DFT results

[PET-OMat-S (machine-learned potential)] L12 TiPt₃ (remark: without LO-TO splitting): ω_max(Γ) = 168 cm⁻¹
[SevenNet-0+D3(BJ) (machine-learned potential)] LiBiO₃ [R-3, #148] (remark: without LO-TO splitting): ω_max(Γ) = 538 cm⁻¹
[SevenNet-l3i5 (machine-learned potential)] CaHfO2S [P4/mmm] (remark: without LO-TO splitting): ω_max(Γ) = 487 cm⁻¹
[LDA] zinc-blende SiGe, (001) in-plane biaxial strain of -0.5% (remark: without LO-TO splitting): ω_max(Γ) = 415 cm⁻¹ [observed: Si0.5Ge0.5 (diamond-type random alloy, Fd-3m): highest zone-centre phonon = 490 cm⁻¹ (film, 300 K, Raman scattering)]
[GGA-PBEsol] ZrTiO₄ [Cmmm, #65], under +4.5% shear between [100] and [010] (remark: without LO-TO splitting): ω_max(Γ) = 782 cm⁻¹ [observed: unstrained ZrTiO4 (zirconium titanate, Zr/Ti disordered, Pbcn): highest zone-centre phonon = 790 cm⁻¹ (powder, Raman spectroscopy)]
[MACE-MPA-0 (machine-learned potential)] PbBiSbTe₄ [I-4m2, #119] (remark: without LO-TO splitting): ω_max(Γ) = 109 cm⁻¹
[PET-MAD-S 1.6 (machine-learned potential)] ZrNiSn half-Heusler, (001) in-plane biaxial strain of +1% (remark: without LO-TO splitting): ω_max(Γ) = 216 cm⁻¹
[GGA-PBEsol] RuCo2Al [Fm-3m] (remark: without LO-TO splitting): ω_max(Γ) = 324 cm⁻¹
[r²SCAN] TaWMoN₃ [R3, #146], (0001) in-plane biaxial strain of +0.75% (remark: without LO-TO splitting): ω_max(Γ) = 548 cm⁻¹
[GGA-PBEsol] Sc₂ZnPb [P4/mmm, #123] (remark: without LO-TO splitting): ω_max(Γ) = 222 cm⁻¹
[GGA-PBEsol] LiFeN [P63mc], -0.75% uniaxial strain along [0001] (remark: without LO-TO splitting): ω_max(Γ) = 751 cm⁻¹
[GGA-PBE] CuAu-ordered AlGaN₂ [P-4m2, #115] (remark: without LO-TO splitting): ω_max(Γ) = 671 cm⁻¹
[SevenNet-0 (machine-learned potential)] hcp Cu [P63/mmc], +1.6% biaxial strain in the (0001) plane, other dimensions held (remark: without LO-TO splitting): ω_max(Γ) = 227 cm⁻¹
[PBE+D3(BJ)] WMoSe₂Te₂ [P3m1, #156], uniaxially strained by -1.6% along [1-100] (remark: without LO-TO splitting): ω_max(Γ) = 322 cm⁻¹
[SevenNet-l3i5 (machine-learned potential)] FeMnCdPb [P4mm, #99] (remark: without LO-TO splitting): ω_max(Γ) = 165 cm⁻¹
[SevenNet-0 (machine-learned potential)] Pb₇S₄Se₃ [R-3m, #166] (remark: without LO-TO splitting): ω_max(Γ) = 219 cm⁻¹